First-principles data

crystal  space group  system  theory  remark  result  lab value
ordered Sn0.375Ge0.375Si0.25  #156  -  LDA  doubtful  c44 33.27 GPa; Poisson's ratio (Voigt–Reuss–Hill average) 0.247; estimated Vickers hardness (empirical correlation) 5.470 GPa; longitudinal sound speed in the polycrystalline material 4.548 km s⁻¹; polycrystalline shear wave velocity 2.637 km s⁻¹; Debye characteristic temperature from elastic data 297.5 K  -
ferroelectric LiNbO3  -  +3% (11-20) biaxial strain, out-of-plane dimension fixed  PBEsol  -  calculated Eg (direct) 3.331 eV  unstrained LiNbO3 (R3c): smallest direct gap 4.3 eV (single crystal, 298 K, direct transition)
SnGe2Si3N8  C2  +2% biaxial strain in the (001) plane  PBEsol  -  electron effective mass m* 0.28 m_e  -
YSc4AlN6 (yttrium scandium aluminum nitride)  #99  -2% biaxial strain parallel to (001)  PBEsol  doubtful: the average over energy may be far from the value at the Fermi level itself, and can even change the other way  near-Fermi-level density of states (DOS, window half-width ≈ 0.4 eV) 0.034 states/eV per atom  -
VMoS2Se2  #187  lattice parameters set to WMoS2Se2 values  LDA  -  near-Fermi-level density of states (DOS, window half-width ≈ 0.2 eV) 0.474 states/eV per atom; degree of spin polarisation around EF -2.90 %; highest spin moment of any atom 0.353 μB  -
FeCo2Ni  Cmmm  -  EAM (force field)  -  lowest zone-center optical phonon frequency (negative if imaginary) 116.7 cm⁻¹  -
Cu-Sn-Al compound CuSnAl  #69  -  LDA  -  formation energy per atom 0.05 eV atom⁻¹  -
rock-salt HfC  #225  -  PBEsol  -  lattice constant a 4.605 Å; density 12.96 g cm⁻³; mean nearest-neighbour distance 2.302 Å; shortest C–neighbor distance in the first coordination shell 2.302 Å; maximum first-shell C–neighbour separation r_max 2.302 Å  a = 4.64 Å (powder, X-ray diffraction), density 12.6 g/cm³ (theoretical density)
cubic CsPbF3  Pm-3m  +0.5% uniaxial strain along [001]  PBE  -  calculated band gap Eg 2.71 eV  -
HfTiNi6  P-6m2  -  PBE  doubtful  near-Fermi-level density of states (DOS, window half-width ≈ 0.2 eV) 0.252 states/eV per atom  -
rock-salt BaSe  Fm-3m  -  PBE  -  calculated band gap Eg 2.02 eV  band gap 3.7 eV
PbBi2TiO6  R3  +1% biaxial strain in the (0001) plane  r²SCAN  -  direction-averaged hole mass mh (harmonic mean) 0.860 m_e; E(ε) − E(0) 1.962 meV per atom; mean biaxial stress (tension positive) 2.214 GPa  -